HSE06 run on kesterite CZTS, temperature: 300 finished: lattice thermal conductivity along c at 300 K by the Boltzmann equation in HSE06 = 9.04 W/(m K) [observed: thermal conductivity 5.1 W/(m K) (single crystal, 295 K, 3-omega method)]
HSE06+D3 run on InSCl in P21/c, temperature: 300 finished: lattice thermal conductivity along c at 300 K by the Boltzmann equation in HSE06 = 0.88 W/(m K)
HSE06 run on barium scandium oxide (Ba2Sc2O5) in Pbam, temperature: 300 finished: lattice thermal conductivity along c at 300 K by the Boltzmann equation in HSE06 = 3.54 W/(m K)
HSE06 run on SrZn2As2 in P-3m1, temperature: 300 finished: lattice thermal conductivity along c at 300 K by the Boltzmann equation in HSE06 = 3.32 W/(m K)
HSE06 run on AgAsO3 in R-3, temperature: 300 finished: lattice thermal conductivity along c at 300 K by the Boltzmann equation in HSE06 = 0.99 W/(m K)
HSE06 run on Ga2SnTe in I-42d, temperature: 300 finished: lattice thermal conductivity along c at 300 K by the Boltzmann equation in HSE06 = 7.68 W/(m K)
HSE06 run on Ti3GeO8 in P2/m, temperature: 300 finished: lattice thermal conductivity along c at 300 K by the Boltzmann equation in HSE06 = 4.62 W/(m K)
HSE06 run on indium aluminum phosphide (In2AlP3) in Cc, temperature: 300 finished: lattice thermal conductivity along c at 300 K by the Boltzmann equation in HSE06 = 29.55 W/(m K)
HSE06 run on calcium hafnium oxide (Ca2HfO4) in Pbca, temperature: 300 finished: lattice thermal conductivity along c at 300 K by the Boltzmann equation in HSE06 = 4.89 W/(m K)
HSE06 run on yttrium oxytelluride (Y2O2Te) in C2/c, temperature: 300 finished: lattice thermal conductivity along c at 300 K by the Boltzmann equation in HSE06 = 6.09 W/(m K)
HSE06 run on LiCu2AsS4 in I-42m, temperature: 300 finished: lattice thermal conductivity along c at 300 K by the Boltzmann equation in HSE06 = 5.22 W/(m K)
HSE06 run on zinc indium telluride (Zn3In2Te6) in C2, temperature: 300 finished: lattice thermal conductivity along c at 300 K by the Boltzmann equation in HSE06 = 3.92 W/(m K)